Calculated properties

DFT-PBEsol run on InAl3PAs3 [Pmm2] (remark: doubtful) finished: total (electronic + ionic) dielectric constant = 12.5
DD-r2SCANH run on Al6PAs5 [C222], +1.5% biaxial strain in the (001) plane, other dimensions held finished: calculated VBM–CBM gap = 2.22 eV
PET-OMAD-S+D3(BJ) (machine-learned potential) run on SrBi₂O₄ [C2/m, No. 12], biaxial ε∥ = +0.75%, (100) plane (remark: without LO-TO splitting) finished: highest Γ-point phonon frequency = 651 cm-1
DFT (r2SCAN) run on Ti2Ru4AgAl3 [P4mm] finished: mean density of states in a window of roughly ±0.2 eV centred on EF = 0.378 states/eV per atom
PET-MAD-S 1.6 (machine-learned potential) run on CsScS₂ [P6₃/mmc, No. 194] finished: cell volume per atom = 25.9 Å^3/atom
DFT (r2SCAN) run on Al₂Se₅ [I4/m, No. 87], biaxial ε∥ = -1%, (001) plane finished: strain along the (001) plane normal = 0.297 %
DFT (LDA) run on ZnGe [Cmc21] finished: mean magnitude of the group velocity on the Fermi surface = 8.764 10⁵ m/s
hybrid DFT (HSE06) run on NiFe5 [P2/m] finished: magnetization M = 2.63 μ_B/atom
rVV10 run on Ti₂GeAsTe₂ [P4̄m2, No. 115] finished: second-order elastic constant C33 = 43.40 GPa, second-order elastic constant C44 = 17.39 GPa, VRH Poisson's ratio = 0.244
HSE06+D3(BJ) run on black P [Cmce] (remark: without LO-TO splitting) finished: highest Γ-point phonon frequency = 494 cm-1; vs lab value: highest zone-centre phonon 467 cm⁻¹ (orthorhombic A17 black phosphorus, Raman)
hybrid DFT (HSE06) run on Ba₂CdWO₆ [I4/m, No. 87] finished: calculated direct band gap = 4.848 eV
HSE12s run on MoRu₂Ni [P4/mmm, No. 123] finished: calculated VBM–CBM gap = 0.00 eV
HISS+SOC run on HfCoP [P6̄m2, No. 187] finished: lowest Γ-point phonon frequency excluding acoustic modes (imaginary reported as negative) = 98.50 cm-1
DFT (r2SCAN) run on ZnHfN₂ [P3m1, No. 156], uniaxial strain ∥ [0001]: +3% finished: calculated VBM–CBM gap = 2.53 eV
rVV10 run on TiSnPtSe6 [P312], at 6 GPa finished: cell volume per atom = 21.8 Å^3/atom
DFT-PBEsol run on CuYIn [P6₃/mmc, No. 194] (remark: without LO-TO splitting) finished: highest Γ-point phonon frequency = 195 cm-1
DFT-PBEsol run on Rb₂Li₂SiO₄ [C2/m, No. 12] finished: cell volume per atom = 11.6 Å^3/atom
r2SCAN0 run on hexagonal La2O3 [P-3m1], -0.75% uniaxial strain along [1-100] finished: calculated VBM–CBM gap = 6.34 eV; vs lab value: unstrained La2O3 (hexagonal, P-3m1): band gap 5.8 eV
PET-OMat-S (machine-learned potential) run on Nb₂W₂VC₅ [P3m1, No. 156] (remark: without LO-TO splitting) finished: highest Γ-point phonon frequency = 722 cm-1
MACE-MPA-0 (machine-learned potential) run on Ta₂CoRu₅ [I4/mmm, No. 139], under an applied pressure of 1.5 GPa (remark: without LO-TO splitting) finished: highest Γ-point phonon frequency = 234 cm-1
hybrid DFT (HSE06) run on CaAg₂Cu₄ [I4/mmm, No. 139] finished: mean density of states in a window of roughly ±0.2 eV centred on EF = 0.260 states/eV per atom
PET-OMAD-S (machine-learned potential) run on Zr₃MoRu₂ [P4/mmm, No. 123] finished: ΔHf = -0.41 eV/atom
DFT-PBEsol run on BaAcGaO₄ [I4mm, No. 107] finished: cell volume per atom = 14.5 Å^3/atom
r2SCAN+D4 run on CsIO₃ [R3m, No. 160] (remark: without LO-TO splitting) finished: highest Γ-point phonon frequency = 766 cm-1
optB88-vdW run on TlCdRhCl₆ [P312, No. 149] finished: ΔHf = -1.10 eV/atom
r2SCAN+D3(BJ)-ATM run on stannite Cu₂ZnSnS₄, uniaxial strain ∥ [100]: +1.5% finished: calculated direct band gap = 0.331 eV
DFT-PBEsol run on α-AgAlO₂, under an applied pressure of 6 GPa finished: cell volume per atom = 10.6 Å^3/atom; vs lab value: AgAlO2 (P63/mmc) at ambient pressure: volume 11.09 Å³/atom (diffraction)
DFT-PBEsol run on LiBS₂ [I4̄2d, No. 122] finished: cell volume per atom = 14.5 Å^3/atom
hybrid DFT (HSE06) run on CeCuGe [P6₃/mmc, No. 194] finished: cell volume per atom = 21.5 Å^3/atom; vs lab value: volume 21.15 Å³/atom (diffraction)
EV93 run on Be₂SnPbP₄ [I4̄, No. 82] finished: hole effective mass mh* harmonically averaged over directions = 0.224 m_e
MS0 run on PtCu2Sn2 [P-6m2] finished: calculated VBM–CBM gap = 0.00 eV
DFT (r2SCAN) run on CaFeOSe [P2₁, No. 4] (remark: doubtful: differences from other cells or methods may come from unequal k-meshes, smearings or other settings) finished: maximum local spin moment = 3.164 Bohr magnetons; vs lab value: CaFeOSe (Cmc21): ordered moment 3.52 μB (for Fe, 5 K, powder neutron diffraction)